Calculated properties

Q: What does r²SCAN give for Fe3CoB2 (space group Cmmm, #65)?
A: The largest atomic moment is 2.44 μB, the magnetisation is 1.79 T, the size of the spin polarisation at Fermi level is 62 % and the lead of parallel spins over the best other order is 81.1 meV per magnetic atom.

Task: estimate the PBE result for cubic antiperovskite Ba3SnO.
Answer: density 5.49 g/cm³, energy above competing phases -46 meV/atom, cohesive energy 3.82 eV/atom and states at Fermi level 0.04 per eV per atom

Task: estimate the r²SCAN+D4 result for Lu2Cu2Se3S (space group P21, #4).
Answer: magnetic moment 0.00 μB/atom

Q: What does r²SCAN give for ZrOs2Si2 (space group Pbcm, #57)?
A: The magnetic moment is 0.00 μB/atom.

Q: What does r²SCAN give for EuP2O3N2 (space group C2, #5)?
A: The calculated band gap is 1.52 eV.

Task: estimate the r²SCAN result for Zr3Ti2Al3 (space group P63/mcm, #193).
Answer: formation energy -0.41 eV/atom

Q: What does PBE give for RbLiF2 (space group Cmce, #64)?
A: The magnetic moment is 0.00 μB/atom.

Q: What does r²SCAN give for cadmium germanium nitride (CdGeN2) (space group Pca21, #29)?
A: The magnetic moment is 0.00 μB/atom.

Task: estimate the r²SCAN+rVV10 result for Cu3PdTe2I3 (space group P3m1).
Answer: volume 26.6 Å³/atom

Task: estimate the r²SCAN result for Rh2MoO6 (space group P-31m, #162).
Answer: density 7.08 g/cm³, energy above competing phases 46 meV/atom and cohesive energy 5.11 eV/atom

Task: estimate the HSE06 result for CsCuZrSe3 (space group Cmcm, #63).
Answer: calculated least direct gap 1.01 eV

Task: estimate the r²SCAN result for Na2S2O7 (space group C2).
Answer: volume 17.7 Å³/atom
As measured, Na2S2O7 (P-1) has a volume of 12.47 Å³/atom (diffraction).

Task: estimate the BEEF-vdW result for LaYGeI2 (space group R3m, #160).
Answer: calculated band gap 0.45 eV

Q: What does r²SCAN+U give for Ca2FeTiO6 (space group P21/c)?
A: The largest atomic moment is 3.45 μB, the magnetisation is 0.00 T, the size of the spin polarisation at Fermi level is 0.0 % and the lead of parallel spins over the best other order is -7 meV per magnetic atom.

Q: What does r²SCAN give for ScSi (space group Pm-3m)?
A: The formation energy is -0.38 eV/atom.

Task: estimate the HSE06 result for MgZnSe2 (space group I-42d, #122).
Answer: calculated band gap 2.97 eV

Q: What does r²SCAN+rVV10 give for TlSnSbO6 (space group P-421m, #113)?
A: The shear modulus is 70 GPa and the Young's modulus is 187 GPa.

Task: estimate the r²SCAN result for Na2LiCuTe2 (space group P-4m2).
Answer: density 4.40 g/cm³, energy above competing phases 11 meV/atom and cohesive energy 2.91 eV/atom

Q: What does r²SCAN+rVV10 give for CsIO4 (space group I41/a)?
A: The magnetic moment is 0.00 μB/atom.

Q: What does r²SCAN+rVV10 give for CsSrScBr6 (space group I-4)?
A: The volume is 37.6 Å³/atom.

Q: What does HSE06 give for Sr2Zn2ZrN4 (space group R-3m, #166)?
A: The calculated least direct gap is 2.33 eV.

Q: What does r²SCAN give for hafnium dioxide (HfO2) (space group P42/m, #84)?
A: The magnetic moment is 0.00 μB/atom.

Task: estimate the r²SCAN+rVV10 result for lithium metavanadate (LiVO3) (space group C2/c, #15).
Answer: volume 10.0 Å³/atom

Task: estimate the r²SCAN+U result for SrNi3O6 (space group C2/m).
Answer: magnetic moment 0.00 μB/atom

Task: estimate the PBE result for CaZn3Mn4O12 (space group Im-3).
Answer: magnetic moment 0.00 μB/atom

Q: What does PBEsol give for ThIrGe (space group Pnma, #62) (compare: mixture)?
A: The volume in PBEsol is 19.94 Å³ per atom and the formation energy in PBEsol is -0.908 eV per atom.

Q: What does r²SCAN+U give for Li2Ni3RuO8 (space group Pm, #6)?
A: The magnetic moment is 0.00 μB/atom.

Q: What does r²SCAN give for Mn2Ag15O3 (space group P-3m1, #164)?
A: The formation energy is -0.46 eV/atom.

Q: What does r²SCAN give for MnPt(CN)3 (space group P-1, #2)?
A: The formation energy is 0.06 eV/atom.

Q: What does r²SCAN give for Nb2AlC MAX phase (space group P63/mmc)?
A: The bulk modulus is 185 GPa.
When it is measured, the bulk modulus is 165 GPa (sound velocities).

Q: What does r²SCAN+rVV10 give for CsCdSbTe2S (space group Cmc21, #36)?
A: The magnetic moment is 0.00 μB/atom.

Task: estimate the r²SCAN result for Ba2Cr2N5 (space group I213, #199).
Answer: magnetic moment 0.11 μB/atom